compound, symmetry, case, theory, remark, result, measured
Ba4Bi6O19, "I23, cubic", -, r2SCAN, -, bulk modulus B_0 65 GPa, -
MgTi2N, "P-3m1, trigonal", -, r2SCAN, -, volume per atom 14.6 Å3/atom, -
AgCuAuTaTe4, P-42m, interstitial H, "the study of a defect (r²SCAN+rVV10, against HSE06's band edges)", -, defect formation energy at mid-gap under the most favorable growth conditions 1.43 eV, -
CdGaON, "Pca2_1, orthorhombic", -, HSE06, -, computed minimum direct band gap 1.65 eV, -
Zr3O3N2 (101), "P-1, triclinic", -, r2SCAN, -, surface formation energy 1.06 J/m^2, -
Lu2HfO4S, "R-3m, rhombohedral", -, r2SCAN, -, signed distance to the hull of all other phases (positive above) 49 meV atom⁻¹, -
HfZr3Pd2, "Fmm2, orthorhombic", -, r2SCAN, -, crystallographic density D_x 9.17 g cm⁻³; signed distance to the hull of all other phases (positive above) 24 meV atom⁻¹; E_coh per atom 5.75 eV atom⁻¹; electronic density of states at the Fermi level N(E_F) 0.77 per eV per atom, -
Ta2MoO6, "P-31m, trigonal", -, r²SCAN+U+rVV10, -, largest local moment 1.83 μB; magnetic polarization J 0.00 T; ferromagnetic stabilization energy relative to the lowest competing magnetic order -36 meV per magnetic atom, -
CuAl3TeS4, "C2, monoclinic", -, r2SCAN, -, volume per atom 21.8 Å3/atom, -
L10 PtZn, -, -, r2SCAN, -, volume per atom 14.2 Å3/atom, volume 14.40 Å³/atom (diffraction)
Sr5Nb2O10, "C222_1, orthorhombic", -, r2SCAN, -, enthalpy of formation -3.12 eV atom⁻¹, -
AlHf2TaO8, "P2, monoclinic", -, r2SCAN, -, bulk modulus B_0 190 GPa, -
α-silver metavanadate, -, -, r2SCAN, -, bulk modulus B_0 42 GPa, -
Ca4Be3(SeO4)F12, "P-4m2, tetragonal", -, r²SCAN+rVV10, -, net magnetization 0.00 μB/atom, -
Th2O2S, "P-3m1, trigonal", -, r2SCAN, -, bulk modulus B_0 152 GPa, -
Li3CuCd6, "P2_1/m, monoclinic", -, r²SCAN+rVV10, -, volume per atom 17.8 Å3/atom, -
VO (vanadium monoxide), "Pmmn, orthorhombic", "double counting: following, kelvin: 600", r²SCAN+DMFT at 600 K, -, "magnetic-ion character at the poorer band edge in DMFT, set to 0 if gapless or if a wide band determines the gap 92 %", -
Sc5Ge3, "P6_3/mcm, hexagonal", -, r2SCAN, -, enthalpy of formation -0.92 eV atom⁻¹, -
CsBaSr2Mg7Al9N16, "P1, triclinic", -, DD-r²SCANH with spin-orbit coupling, -, computed band gap 4.34 eV, -
Li4Au, "I4/m, tetragonal", -, r²SCAN+rVV10, -, bulk modulus B_0 31 GPa, -
Zr12CdTlC6Te4, "P-6, hexagonal", -, r2SCAN, -, shear elastic modulus 88 GPa; modulus of elasticity in tension 215 GPa, -
VS2 (vanadium disulfide), "R-3m, rhombohedral", -, r²SCAN+rVV10, -, crystallographic density D_x 2.72 g cm⁻³; signed distance to the hull of all other phases (positive above) 264 meV atom⁻¹; E_coh per atom 4.50 eV atom⁻¹, -
Bi12MnGa11O48, "Cmmm, orthorhombic", -, HSE06, the magnetic order is undecided, net magnetization 0.04 μB/atom, -
Cu5Mg9BeAl5Te20, "I-4, tetragonal", -, r²SCAN+rVV10, -, bulk modulus B_0 48 GPa, -
wurtzite CoO, P63mc, (10-10) surface, the study of adsorption in HSE06 (starting from r²SCAN's structures), -, HSE06 adsorption energy of H2O -1.17 eV; HSE06 adsorption energy of NH3 -1.27 eV; HSE06 adsorption energy difference (H2O minus NH3) 0.10 eV, -
Ni5Rh2O8, "Immm, orthorhombic", -, r²SCAN+U, the magnetic order is undecided, largest local moment 1.70 μB; magnetic polarization J 0.16 T; ferromagnetic stabilization energy relative to the lowest competing magnetic order -81.8 meV per magnetic atom, -
In24GeBi22Te, P4mm, -, r²SCAN+rVV10, -, net magnetization 0.00 μB/atom, -
half-Heusler MgNiSb, "F-43m, cubic", -, r²SCAN+rVV10, -, enthalpy of formation -0.43 eV atom⁻¹, -
La6AgSb5 (111), "Cmcm, orthorhombic", -, r2SCAN, -, surface formation energy 0.55 J/m^2, -
Ti2V5W5Cd6, "Pmma, orthorhombic", -, r2SCAN, -, net magnetization 0.00 μB/atom, -
MnNi2InN, "P-3m1, trigonal", -, r2SCAN, -, largest local moment 2.89 μB; magnetic polarization J 0.00 T; magnitude of the spin polarisation P at the Fermi energy 0.00 %; ferromagnetic stabilization energy relative to the lowest competing magnetic order -10 meV per magnetic atom, -
SrCa2O3, "P-3m1, trigonal", -, HSE06, -, computed band gap 4.97 eV, -